DFT-PBE run on Ti3WCN (Imm2, #44), Mo incorporated on the W sublattice (Mo_W), 20% Mo finished: mean density of states in a window of roughly ±0.4 eV centred on EF = 0.518 states/eV per atom
LAK run on Hf5C3N2 (C2/m), S substituting for C (site 1 of 2), 1 in 9 finished: mean density of states in a window of roughly ±0.4 eV centred on EF = 0.208 states/eV per atom
DFT-PBEsol run on Heusler NbRu2Al(110), 8.6 Å film (remark: doubtful: it includes the strain energy of another functional's geometry) finished: surface energy γ = 2.78 J/m²
DFT-PBEsol run on CsGaRe2O6 (P4/mmm, #123), N incorporated on the O sublattice (N_O) (4-fold site), 16.7% N (remark: doubtful) finished: spin polarization ratio near the Fermi energy = -14.61 %, total spin moment per cell = 0.546 μB
LDA+U run on Tl2SiF6 (Fm-3m), neutral F vacancy, 36-atom cell finished: total spin moment per cell = 0.928 μB, highest spin moment of any atom = 0.290 μB
DFT-PBE run on silicon carbide (SiC) (Ama2, #40) finished: cell volume per atom = 11.3 Å³/atom; vs experiment: SiC (R3m): volume 10.34 Å³/atom (diffraction)
PBE+D3(BJ) run on LiAgAu2I8 (P-1, #2), neutral vacant Au site (Va_Au) (site 2 of 2), 24-atom cell finished: average outward displacement of the defect's nearest neighbors = -0.111 Å, maximum atomic displacement in the host lattice = 0.903 Å
DFT-PBE run on beta-molybdenum digermanide, neutral vacant Ge site (Va_Ge), 27-atom cell, Ge-rich finished: formation energy = 1.80 eV
HSE06@PBE run on orthorhombic tridymite (silicon dioxide) (C2221, #20), (110) surface, 13.1 Å film finished: theoretical lowest direct bandgap = 3.685 eV; vs experiment: bulk SiO2 (P42/mnm): optical gap 8.75 eV (single crystal, 290 K, optical absorption threshold)
MACE-MPA-0+D3(BJ) (machine-learned potential) run on Cd2In3GaO8 (R-3m, #166) finished: cell volume per atom = 13.5 Å³/atom
PET-OMat-S (machine-learned potential) run on WMoSi4(100) (Cmmm, #65), 4.5 Å film finished: surface energy γ = 2.05 J/m²
PBEsol+D3(BJ) run on Ga8Se5S3, neutral Ga vacancy (site 1 of 8) in a sheet, 32-atom cell (remark: doubtful) finished: total spin moment per cell = 0.318 μB, highest spin moment of any atom = 0.109 μB